[r2SCAN+rVV10] ScLiCs2Cl6 (Fm-3m): volume = 26 Å³/atom; vs measured: ScLiCs2Cl6 (R-3m): volume 27.66 Å³/atom (diffraction)
[r2SCAN] GaYLa (Pnma): mean Bader basin volume (La) = 29.0 Å³, mean Bader basin volume (Y) = 20.3 Å³, mean Bader basin volume (Ga) = 38.1 Å³
[r2SCAN+rVV10] Cs2PdI3Br (Amm2): hole mass (along c) = 0.97 m_e, hole mass (along b) = 1.0 m_e, hole mass (along a) = 7.3 m_e
[r2SCAN] AlPdRhMn (I-4m2): elastic constant (C11) = 268 GPa, elastic constant (C12) = 107 GPa, elastic constant (C13) = 157 GPa, elastic constant (C33) = 225 GPa, elastic constant (C44) = 107 GPa, elastic constant (C66) = 87.6 GPa
[r2SCAN] RbK3Cd2Sn2 (Pm): mean electron effective mass = 0.55 m_e
[r2SCAN] PtCaBaSi3 (Fmmm): mean Bader basin volume (Ba) = 25.4 Å³, mean Bader basin volume (Ca) = 15.1 Å³, mean Bader basin volume (Pt) = 32.1 Å³, mean Bader basin volume (Si) = 22.8 Å³
[r2SCAN] Cr2TbSi2 (I4/mmm): volume = 17 Å³/atom
[r2SCAN+rVV10] C12H17BrO2 (P-1): formation energy = -0.2 eV/atom
[r2SCAN] IrRhP6 (C2/m): permittivity at 633 nm (ε1) = 18, permittivity at 633 nm (ε2) = 1.6
[r2SCAN] Au3PdLa4 (Pmm2): absorption of a small sphere in water (400 to 700 nm) = 27 μm²/μm³, absorption of a small sphere in water (700 to 1350 nm) = 6.3 μm²/μm³
[r2SCAN] PbHgCa (P63/mmc): states at the Fermi level per eV per atom of its element (Ca 3d) = 0.26, states at the Fermi level per eV per atom of its element (Hg 5d) = 0.019, states at the Fermi level per eV per atom of its element (Pb 6s) = 0.025, states at the Fermi level per eV per atom of its element (Pb 6p) = 0.41
[r2SCAN] CdTl4F6 (R-3c): electrons per atom (filled shells, Tl 6s) = 1.8, band centre from the valence band top (filled shells, Tl 6s) = -2.52 eV, electrons per atom (filled shells, Tl 6p) = 0.5, band centre from the valence band top (filled shells, Tl 6p) = -3.11 eV, electrons per atom (filled shells, Cd 4d) = 9.9, band centre from the valence band top (filled shells, Cd 4d) = -6.16 eV
[HSE06] C17H11NO (Pc): calculated least direct gap = 2.40 eV, calculated band gap with spin-orbit coupling = 2.37 eV
[r2SCAN] RaBAsO5 (P3121): hole mass (in the ab plane) = 39 m_e, hole mass (along c) = 0.80 m_e
[HSE06] RaNaBS3 (C2/m): calculated band gap = 3.4 eV
[r2SCAN] PtCa (P63/mmc): wavelength (dip in reflectance) = 510 nm, reflectance (dip in reflectance) = 27 %